CrB-type BaPb (001) surface, 9.6 Å film
functional: AM05
work function φ: 2.43 eV

HfTaSi2 in No. 123, neutral Si vacancy defect (next to 4 Hf and 2 Ta), 32-atom cell, from the pure elements
functional: PBEsol
E_f: 1.79 eV

anti-NiAs-type NbN, Zr at the Nb position, 1 in 18
functional: AM05
electronic density of states near the Fermi level (within about 0.4 eV): 0.244 states/eV per atom

ordered Hf0.5Ti0.5N in No. 10, neutral Hf vacancy defect (site 2 of 2), 24-atom cell
functional: r²SCAN+rVV10
electronic density of states near the Fermi level (within about 0.4 eV): 0.301 states/eV per atom

ordered In0.5GaAl0.5O3 in No. 8, neutral O vacancy defect (next to 1 Ga and 2 In), 30-atom cell, from the pure elements
functional: PBEsol
E_f: 1.88 eV

antiperovskite Mn3AlN, C at the N position, 25% C
functional: PBE
electronic density of states near the Fermi level (within about 0.4 eV): 0.738 states/eV per atom
spin polarization P close to the Fermi level: -22.63 %
net magnetic moment of the simulation cell (spin only): 11.48 Bohr magnetons
maximum site-projected spin moment: 0.987 Bohr magnetons

K4IBr2Cl in I4/mmm
functional: r2SCAN
cell volume per atom: 32.7 Å^3/atom

MoCo (101) surface in No. 123, 8.5 Å film
functional: r2SCAN
electronic density of states near the Fermi level (within about 0.2 eV): 1.133 states/eV per atom

ordered GeS0.2Te0.8 (010) surface in No. 8, 6.1 Å film
functional: PBEsol
average nearest-neighbor distance ⟨dNN⟩: 2.595 Å
film thickness measured between the outermost atomic centers: 4.129 Å
shortest interatomic contact: 2.230 Å

Sc2O3 in No. 167
functional: MACE-MPA-0 (machine-learned potential)
modulus of rigidity (Hill average): 83.25 GPa
aggregate Young's modulus Y (VRH): 213.5 GPa
stiffness matrix element C11: 299.1 GPa
stiffness matrix element C12: 133.4 GPa
stiffness matrix element C13: 97.60 GPa
stiffness matrix element C33: 234.1 GPa
measured: Sc2O3 (Ia-3): Young's modulus = 229 GPa (powder, sonic resonance); Sc2O3 (cubic, Ia-3): shear modulus = 90 GPa (293 K)

InAl2Sb3 (100) surface in No. 119, 6.7 Å film
functional: PBEsol
remark: doubtful
work function φ: 4.78 eV

GeSb2Se4 in R3m, Ti substituting for Sb (site 1 of 2), 25% Ti
functional: LDA
net magnetic moment of the simulation cell (spin only): 0.999 Bohr magnetons
maximum site-projected spin moment: 0.857 Bohr magnetons